crystal & symmetry & system & functional & B0 [GPa] & measured \\
\hline
Al2Cu2AgIr3 & Pmmm, No. 47 & - & r²SCAN & 216 & - \\
Mg5PbSe6 & C2/m, No. 12 & - & r²SCAN & 63 & - \\
CoTeBr & P3m1 & on the lattice of RhTeBr & DFT-LDA & 20 & - \\
RuNbK2O6 & Fm-3m, No. 225 & - & r²SCAN & 193 & - \\
TiFeNiZn & F-43m & on the lattice of TiFeNiAl & PET-OMat-S (machine-learned potential) & 157 & - \\
MoP2 & Cmc21, No. 36 & - & SevenNet-l3i5 (machine-learned potential) & 167 & bulk modulus = 238 GPa (equation-of-state fit to compression data) \\
Ni4AgSe8 & F-43m & - & PET-OMat-S (machine-learned potential) & 58 & - \\
Cu6AgRh & Pmm2, No. 25 & - & PET-OMat-S (machine-learned potential) & 143 & - \\